Computed values

Q: What does r2SCAN+U give for MnZrAs₂O₈ (I-4m2) (T = 600 K)?
A: The lattice thermal conductivity along the a axis is 3.3 W/m·K, the lattice thermal conductivity κ_l in the b direction is 3.3 W/m·K and the c-axis lattice thermal conductivity is 4.1 W/m·K.

Q: What does r²SCAN give for Ca2RuO4 (Pbca) (at 300 K)?
A: The κ_L is 6.7 W/m·K, the isotopically pure lattice thermal conductivity is 6.8 W/m·K, the lattice thermal conductivity at a crystallite size of 100 nm is 4.7 W/m·K, the phonon thermal diffusivity is 2.6 mm²/s, the C_V per unit volume is 2.59 MJ/(m³ K) and the heat-capacity-weighted anharmonic phonon linewidth as a percentage of frequency is 1.9.
Experiment gives it a thermal conductivity of 1.8 W/(m K) (single crystal, along c, 295 K, time-domain thermoreflectance).